Computed values

At the PET-MAD-S 1.6 (machine-learned potential) level, PbGe₃ in P3m1 (same cell size and shape as SnGe₃) (remark: without LO-TO splitting) shows a highest optical phonon frequency at Γ of 281 cm-1.
At the PBEsol+D3 level, rutile-type ZnF₂ (remark: without LO-TO splitting) shows a highest optical phonon frequency at Γ of 526 cm-1. In the lab, it shows a highest zone-centre phonon of 522 cm⁻¹ (rutile, B2g Raman).
According to Tersoff (force field), Ge₅Si in P3m1 (biaxial ε_∥ = +2.25%, (11-20) plane) (remark: without LO-TO splitting) has a highest optical phonon frequency at Γ of 413 cm-1.
At the MACE-MPA-0 (machine-learned potential) level, TaNbN in Cm (remark: without LO-TO splitting) shows a highest optical phonon frequency at Γ of 585 cm-1.
According to PBEsol, TaGe in F-43m (remark: without LO-TO splitting) has a highest optical phonon frequency at Γ of 239 cm-1.
According to LDA, ordered Hf₀.₅Zr₀.₅O₂ in P-4m2 (biaxial ε_∥ = +1.5%, (001) plane) (remark: without LO-TO splitting) has a highest optical phonon frequency at Γ of 663 cm-1.
At the PBEsol level, a two-dimensional crystal of H₂CdO₂ (strained +1% along both in-plane axes) (remark: without LO-TO splitting) shows a highest optical phonon frequency at Γ of 3767 cm-1.
According to PET-OMat-S (machine-learned potential), Na₂WO₄ in Cmcm (remark: without LO-TO splitting) has a highest optical phonon frequency at Γ of 884 cm-1. When Na2WO4 (cubic spinel, Fd-3m) is measured, the highest zone-centre phonon is 925 cm⁻¹ (powder, 300 K, Raman spectroscopy).
At the PBEsol level, Sc₅GaN₆ in P-6m2 (remark: without LO-TO splitting) shows a highest optical phonon frequency at Γ of 683 cm-1.
At the SevenNet-l3i5 (machine-learned potential) level, AuIn4 in I4/mmm (remark: without LO-TO splitting) shows a highest optical phonon frequency at Γ of 92 cm-1.
According to PET-OMat-S (machine-learned potential), AgInSn in P3m1 (remark: without LO-TO splitting) has a highest optical phonon frequency at Γ of 117 cm-1.
According to PBEsol, calcite-type SrCO₃ (remark: without LO-TO splitting) has a highest optical phonon frequency at Γ of 1426 cm-1. In the lab, SrCO3 (Pnma) shows a highest zone-centre phonon of 1546 cm⁻¹ (298 K, Raman spectroscopy).
According to r2SCAN+rVV10, graphite (C) in P6₃/mmc (biaxial ε_∥ = -0.5%, (0001) plane) (remark: without LO-TO splitting) has a highest optical phonon frequency at Γ of 1633 cm-1. Measurements on unstrained C (hexagonal graphite, P63/mmc) find a highest zone-centre phonon of 1588 cm⁻¹ (infrared spectroscopy).
At the SevenNet-0 (machine-learned potential) level, AuInSeTe in R3m (remark: without LO-TO splitting) shows a highest optical phonon frequency at Γ of 186 cm-1.
According to PET-OMat-S (machine-learned potential), Hg4As in R-3m (remark: doubtful: it relaxed to a cell whose proportions differ from the given one's by over 8%; without LO-TO splitting) has a highest optical phonon frequency at Γ of 77 cm-1.
According to optB86b-vdW, Mg3Sb2 in P-3m1 (remark: without LO-TO splitting) has a highest optical phonon frequency at Γ of 246 cm-1.
According to PBE+D3, NaSb in P4/mmm (same cell size and shape as NaBi) (remark: without LO-TO splitting) has a highest optical phonon frequency at Γ of 151 cm-1.
According to PET-MAD-S 1.6 (machine-learned potential), LiBiSe₂ in R-3m (remark: without LO-TO splitting) has a highest optical phonon frequency at Γ of 227 cm-1.
According to PBE, L11 NiCu in R-3m (at a pressure of 4.5 GPa) (remark: without LO-TO splitting) has a highest optical phonon frequency at Γ of 295 cm-1.
At the PBEsol level, AgBF4 in Cmcm (on the lattice of NaBF4) (remark: without LO-TO splitting) shows a highest optical phonon frequency at Γ of 1055 cm-1.
At the CHGNet 0.3.0 (machine-learned potential) level, W₂MoO₉ in P-3m1 (remark: without LO-TO splitting) shows a highest optical phonon frequency at Γ of 967 cm-1.
At the PET-MAD-S 1.6+D3(BJ) (machine-learned potential) level, S in P3₁21 (remark: without LO-TO splitting) shows a highest optical phonon frequency at Γ of 456 cm-1. In the lab, S (orthorhombic S8, Fddd) shows a highest zone-centre phonon of 470 cm⁻¹ (powder, Raman).
According to SevenNet-0 (machine-learned potential), RuCo2NiSi8 in C2/m (remark: without LO-TO splitting) has a highest optical phonon frequency at Γ of 350 cm-1.
At the MACE-MPA-0 (machine-learned potential) level, IrNi₃GeSi₃ in Pm (remark: without LO-TO splitting) shows a highest optical phonon frequency at Γ of 390 cm-1.